Calculated properties

With PBE+D2, we obtain for SrNi$_2$As$_2$ (Fmmm, No. 69) a theoretical band gap of 0.00 eV. Measurements on SrNi2As2 (I4/mmm) find a band gap of 0 eV (a metal, no gap). Calculations on Na$_2$Li$_2$TaNb$_3$O$_{12}$ (R3, No. 146) with LDA yield an electron effective mass of 1.24 m₀. Calculations on Sn$_6$Ge$_8$Si$_5$C (Pm, No. 6) with RPBE (remark: doubtful: it includes the strain energy of another functional's geometry) yield a ΔE$_{mix}$ vs. R3m Sn$_3$Ge$_4$Si$_3$ and R3m Sn$_3$Ge$_4$C$_3$ of 8.586 meV per atom. Calculations on the (001) surface of LiGaO2 (P41212) (8.0 Å film) with LDA yield an EA of 4.05 eV. With PBE, we obtain for a 2D sheet of MoWS$_2$Te$_2$ a theoretical band gap of 1.10 eV. Calculations on a bismuth-on-tungsten substitution in Ta$_3$WN$_4$ (P$\bar{6}$m2, No. 187) (site fraction 1/4) with PBE yield a ΔE$_{sub}$ of 4.02 eV. With PBE, we obtain for B1 AlN a volume per atom of 8.4 Å3/atom. When AlN (P63mc) is measured, the volume is 10.43 Å³/atom (diffraction). Calculations on an aluminum-on-iron substitution (next to 4 Co, 4 Fe and 4 Pt) in Fe$_3$CoPtNi (P4mm, No. 99) (with 16.7% aluminum) with LDA yield a D(E) averaged from about 0.4 eV below to about 0.4 eV above E$_F$ of 0.959 states/eV per atom, a spin polarization near the Fermi level of -55.46 %, a total magnetic moment per cell of 18.04 μB and a largest atomic spin magnetic moment of 2.746 μB. Calculations on a 2D sheet of Sn$_2$Ge$_2$H (Cl-terminated in place of the outermost H) with PBEsol (remark: doubtful) yield a WF of 6.30 eV. With LDA, we obtain for the neutral tantalum vacancy in HfTaCN (R3m, No. 160) (28-atom supercell, elemental reference states) a defect formation enthalpy ΔH$_f$ of 3.28 eV. With r²SCAN+rVV10, we obtain for Co$_3$Ge$_2$(11$\bar{2}$0) surface (P$\bar{6}$m2, No. 187) (7.8 Å slab) (remark: doubtful: it includes the strain energy of another functional's geometry) a surface energy of 1.76 J/m^2. Calculations on LaY3Ta2Nb2O16 (C2) with r2SCAN yield an electron effective mass of 3.30 m₀. With PBE, we obtain for the (100) surface of CoNi2Si6 (Immm) (5.7 Å film) (remark: doubtful) a D(E) averaged from about 0.2 eV below to about 0.2 eV above E$_F$ of 0.535 states/eV per atom. Calculations on ScGaAlN$_3$(1 1 0) surface (I4mm, No. 107) (6.5 Å slab) with LDA yield a theoretical E$_g$^dir of 1.490 eV. With LDA, we obtain for the (11-20) surface of L11 CuNi (R-3m) (5.0 Å film) a surface energy of 2.67 J/m^2. With MACE-MPA-0 (machine-learned potential), we obtain for FePt$_2$Ni(1 1 0) surface (P4/mmm, No. 123) (5.8 Å slab) a surface energy of 2.05 J/m^2.